First-principles data

Task: estimate the PET-MAD-S 1.6 (machine-learned potential) result for monoclinic MgAg2 (C2/c, monoclinic).
Answer: energy of formation -0.1 eV per atom

Q: What does mBJ give for tetragonal Al2Se2Te (I4_1md, tetragonal)?
A: The hole mass (harmonic mean over directions) is 1.862 m_e.

Task: estimate the DFT-r2SCAN result for trigonal Ba2MgS3 (P-3m1, trigonal).
Answer: hole mass (harmonic mean over directions) 0.588 m_e

Q: What does DFT-r2SCAN give for rhombohedral Mg6ZnO7 (R-3m, rhombohedral) (at 8 GPa)?
A: The lattice constant a is 2.934 Å, the lattice constant c is 50.28 Å, the density is 4.296 g/cm³, the mean distance to the nearest neighbour is 2.070 Å, the shortest distance from O to its first shell of neighbours is 2.057 Å and the longest distance from O to its first shell of neighbours is 2.107 Å.

Task: estimate the revTPSS result for AgInTe2O8 (C2/m).
Answer: volume 16 Å³ per atom

Q: What does DFT-PBEsol give for tetragonal ScAsO4 (I4_1/a, tetragonal)?
A: The lowest optical phonon at the zone centre (negative if imaginary) is 168.9 cm⁻¹.

Q: What does DFT (LDA) give for monoclinic Cd5ZnTe3SSe2 (Cm, monoclinic) (remark: doubtful: it includes the strain energy of another functional's geometry)?
A: The energy of formation is -0.5 eV per atom.

Task: estimate the B3PW91 result for tetragonal Cu2ZnSnS4 (I-42m, tetragonal).
Answer: calculated band gap 1.5 eV

Q: What does DFT-r2SCAN give for Sr2Hf3S8 (C2/m) (at 4 GPa)?
A: The static permittivity is 16.

Task: estimate the DFT-r2SCAN result for cubic Ba2RhTaO6 (Fm-3m, cubic).
Answer: density 8.178 g/cm³, mean distance to the nearest neighbour 2.171 Å, lattice constant a 8.101 Å and mean distance from the Ta site to its 6 nearest neighbours 1.988 Å

Q: What does optB86b-vdW give for rhombohedral In3Ga2As2Bi3 (R3m, rhombohedral) (remark: doubtful: it includes the strain energy of another functional's geometry)?
A: The energy of formation is 0.0 eV per atom.

Task: estimate the DFT-PBEsol result for monoclinic Mo3Ag (P2/m, monoclinic) (remark: without LO-TO splitting).
Answer: top optical phonon 238 cm⁻¹

Q: What does DFT-r2SCAN give for rutile-type TaO2?
A: The density of states within about 0.2 eV of the Fermi level is 0.375 states/eV per atom.

Task: estimate the DFT-r2SCAN result for NaAlS2 (C2/c).
Answer: mean electron mass 0.30 electron masses

Q: What does GLLB-SC give for trigonal CaCd2Sb2 (P-3m1, trigonal) (at 8 GPa)?
A: The calculated smallest direct gap is 0.873 eV.

Task: estimate the MACE-MPA-0 (machine-learned potential) result for NbNi2 (Fd-3m) (remark: without LO-TO splitting).
Answer: top optical phonon 361 cm⁻¹

Task: estimate the DD-RSH-CAM result for trigonal NaScCdF6 (P3, trigonal).
Answer: calculated smallest direct gap 11.08 eV

Task: estimate the DFT-HSE06 result for rhombohedral Sc2C (R-3m, rhombohedral).
Answer: highest zone-centre vibration of the computed cell 601.6 cm⁻¹

Task: estimate the DFT-r2SCAN result for trigonal Y3PdAg2 (P-3m1, trigonal).
Answer: lowest optical phonon at the zone centre (negative if imaginary) 43.28 cm⁻¹

Q: What does bond-order (force field) give for Cd6Te5Se (Cm) (+2.25% biaxial strain in the (010) plane)?
A: The lowest optical phonon at the zone centre (negative if imaginary) is 40.07 cm⁻¹.

Task: estimate the BLYP result for BaZrN2 (P4/nmm) (at 16 GPa) (remark: without LO-TO splitting).
Answer: top optical phonon 750 cm⁻¹

Q: What does r²SCAN+D3(BJ)+SOC give for cubic Mg7In (Fm-3m, cubic)?
A: The volume is 22 Å³ per atom.

Q: What does DFT-PBEsol give for orthorhombic Ti4PdAu (Cmmm, orthorhombic) (remark: without LO-TO splitting)?
A: The top optical phonon is 308 cm⁻¹.

Q: What does rigid-ion Morse (force field) give for ilmenite-type ZnSiO3 (R-3) (at 10 GPa)?
A: The volume is 9 Å³ per atom.
When ZnSiO3 (C2/c) at ambient pressure is measured, the volume is 11.05 Å³/atom (diffraction).